Task: estimate the PET-OMAD-S (machine-learned potential) result for RuCo₂NiSi₈ (No. 160).
Answer: volume 13.1 Å³/atom

Q: What does rigid-ion Morse (force field) give for ScAlO₃ (No. 146) (ε_biax = -0.5% in the (0001) plane)?
A: The volume is 10.0 Å³/atom.
Experiment gives unstrained ScAlO3 (Pnma) a volume of 9.30 Å³/atom (diffraction).

Task: estimate the MACE-MPA-0 (machine-learned potential) result for InSn (P63/mmc).
Answer: volume 29.7 Å³/atom

Q: What does PBEsol give for Sr₂CdWS₆ (No. 87)?
A: The volume is 22.3 Å³/atom.

Q: What does PBE give for Mn₂FeGe (No. 40) (-3% axial strain in the [001] direction)?
A: The volume is 11.8 Å³/atom.

Q: What does Tersoff (force field) give for 4H-Ge (P63/mmc) (at 8 GPa)?
A: The volume is 20.7 Å³/atom.
In experiments on Ge (Fd-3m) at ambient pressure, the volume is 22.64 Å³/atom (298 K, diffraction).

Q: What does SevenNet-0 (machine-learned potential) give for ScFe₃Mn₃Sn₆ (No. 183) (ε_biax = +0.75% in the (0001) plane)?
A: The volume is 17.7 Å³/atom.

Q: What does PBE give for cubic SrTiO₃ (No. 221) (ε_biax = -4.5% in the (001) plane)?
A: The volume is 11.5 Å³/atom.
When unstrained SrTiO3 (Pm-3m) is measured, the volume is 11.85 Å³/atom (diffraction).

Q: What does PBEsol give for AgCoAl (No. 107) (ε_biax = +1.5% in the (001) plane)?
A: The volume is 13.5 Å³/atom.

Task: estimate the PBE result for LiBaGaF₆ (No. 163) (+1% axial strain in the [0001] direction).
Answer: volume 15.3 Å³/atom

Q: What does PET-MAD-S 1.6 (machine-learned potential) give for Nb₄P₂O (No. 187) (external pressure of 4 GPa)?
A: The volume is 15.4 Å³/atom.

Task: estimate the PBE result for MnFe2Ni (P3m1) (remark: doubtful).
Answer: volume 10.7 Å³/atom